## lead metagermanate (space group #167), neutral V_Ge, 40-atom supercell, referenced to the pure elements
MACE-MPA-0+D3(BJ) (machine-learned potential) results
E_form: 5.1 eV

## Al2O3 (space group R3m), under -2% of biaxial strain in the (0001) plane
PBE+D2 results
calculated maximum gap around the Fermi energy: 4.345 eV
calculated energy of the lowest unoccupied state relative to the highest occupied state: 4.345 eV
measured: unstrained Al2O3 (phase not stated): band gap 8.8 eV (approximate)

## Ga2InScO6 (space group #164)
PBE+rVV10L results
CBM effective mass: 0.30 m_e

## SnTiSi2O8 (space group #71), Sb_Si, substituted fraction x = 1/6
DFT-r2SCAN results
remark: doubtful
total spin magnetic moment of the cell: 0.333 μB
largest local magnetic moment (spin contribution): 0.216 μB

## Al3Cu2 (101) surface (space group #139), 5.4 Å thin film
PET-MAD-S 1.6 (machine-learned potential) results
E_surf: 1.3 J/m2

## digallium trisulfide (space group #167)
PBE+D2 results
remark: doubtful: it includes the strain energy of another functional's geometry
formation energy: -0.6 eV atom⁻¹
measured: Ga2S3 (Cc): formation enthalpy -122.8 kcal/mol (298 K)

## AlGa2As2Sb (space group #44), neutral V_Sb, 30-atom supercell, referenced to the pure elements
PET-OMAD-S (machine-learned potential) results
E_form: 2.1 eV

## Al3PAs2 (space group Imm2), neutral P vacancy, 30-atom cell
r²SCAN+rVV10 results
total spin magnetic moment of the cell: 1 μB
largest local magnetic moment (spin contribution): 0.105 μB

## WHfC (space group #156)
DFT-PBEsol results
formation energy: -0.5 eV atom⁻¹

## magnesium metagermanate ilmenite
DFT-r2SCAN results
calculated VBM–CBM gap: 4.7 eV
measured: MgGeO3 (Pbca): optical gap 5.68 eV (polycrystal, 295 K, diffuse reflectance)

## Sn4ZnMgCd2O12 (space group #146)
MACE-MPA-0 (machine-learned potential) results
B0: 134 GPa

## PbSiC2 (space group #156), neutral Pb_Si (site 1 of 2), 32 atoms per supercell
DFT-PBEsol results
calculated maximum gap around the Fermi energy: 0.387 eV
calculated energy of the lowest unoccupied state relative to the highest occupied state: 0.387 eV

## PtTiSe2Te2 (space group #6), isolated sheet, 2 ML
r²SCAN+rVV10 results
remark: doubtful
work function Φ: 5.2 eV

## Ge2Si5 (space group #8), neutral Ge_Si (site 2 of 10), 42 atoms per supercell
SCAN results
calculated maximum gap around the Fermi energy: 0.779 eV
calculated energy of the lowest unoccupied state relative to the highest occupied state: 0.779 eV

## MoWS4 (space group #12)
PBE+D3(BJ) results
calculated minimum vertical band gap: 1.547 eV
measured: Mo0.5W0.5S2 (alloy, 2H, P63/mmc): smallest direct gap 1.94 eV (80 K, reflectance spectroscopy)

## SnTaS2 (11-20) surface (space group #194), 6.6 Å thin film
DFT-PBEsol results
avg. NN distance rNN: 2.483 Å
film thickness t from the outermost nuclear positions: 5.059 Å
shortest interatomic contact: 2.351 Å

## Na3Li2ReO6 (space group C2)
DFT-PBEsol results
energy relative to the composition-weighted average of Na5ReO6 and Li5ReO6 in their C2/m forms: 27.42 meV atom⁻¹

## In3YAs2Br6 (space group #69)
DFT-PBEsol results
remark: doubtful: the cell and its end members may not have kept one structure
energy relative to the composition-weighted average of Y2AsBr3 and In2AsBr3 in their P4/mmm forms: 3.945 meV atom⁻¹

## vanadium(IV) carbide, (001) thin film, ≈8 Å thick, V → Zr substitution at the outermost V sites
rev-vdW-DF2 results
N(E) within ~0.2 eV of EF: 0.480 states/eV per atom

## Co2GeSi (space group P21), (100) surface, 18.1 Å film
SCAN results
remark: doubtful: it includes the strain energy of another functional's geometry
E_surf: 1.8 J/m2

## Nb2SSe3 (space group #156), neutral V_Se (site 3 of 3), 24 atoms per supercell
rev-vdW-DF2 results
remark: doubtful
N(E) within ~0.4 eV of EF: 0.589 states/eV per atom

## CuNiSe2S2 (110) surface (space group #10), 8.7 Å thin film
DFT (LDA) results
remark: doubtful: it includes the strain energy of another functional's geometry
E_surf: 0.4 J/m2

## potassium metatantalate (space group #148)
DFT-r2SCAN results
CBM effective mass: 2.85 m_e
measured: KTaO3 (phase not stated): electron mass 0.8 m_e (n-type, slightly oxygen-deficient, from transport, transport measurements)

## Zn3Au4Cu5 (space group #150)
DFT-PBE results
formation energy: -0.1 eV atom⁻¹

## Al2Ir (space group P4/mmm), Ag substituting for Ir, 1 in 8
DFT-PBEsol results
remark: doubtful: it includes the strain energy of another functional's geometry
substitution energy: 2.7 eV

## SnGeSi2O8 (space group #1)
DFT-r2SCAN results
remark: doubtful: it includes the strain energy of another functional's geometry
energy relative to the composition-weighted average of GeSiO4 and SnSiO4 in their C2 forms: -5.851 meV atom⁻¹

## Rb2Se3 (space group Cmc21)
DFT-PBE results
formation energy: -0.8 eV atom⁻¹

## SiO2 (space group I41/amd), (100) surface, 5.3 Å film
DFT-PBEsol results
remark: doubtful: it includes the strain energy of another functional's geometry
E_surf: 1.3 J/m2
measured: SiO2 (amorphous, fused silica): mean surface energy 0.3 J/m² (approximate, solid-vapour)

## Ga2In2N3As (space group #8)
DFT-PBE results
N(E) within ~0.4 eV of EF: 0.120 states/eV per atom

## Pt3Al (space group P4/mbm), Zn substituting for Pt (site 1 of 3), 8.33% Zn
DFT-PBEsol results
remark: doubtful: this method may have relaxed the cell to another structure than the given one
N(E) within ~0.4 eV of EF: 0.382 states/eV per atom

## PbSnS2 (110) surface (space group #123), 14.6 Å thin film
DFT-r2SCAN results
remark: doubtful: the gap is so narrow that the bands may be crossed or inverted
calculated minimum vertical band gap: 0.091 eV

## MnP-type palladium monosilicide (001) surface, 15.2 Å thin film
DFT-PBEsol results
N(E) within ~0.2 eV of EF: 0.373 states/eV per atom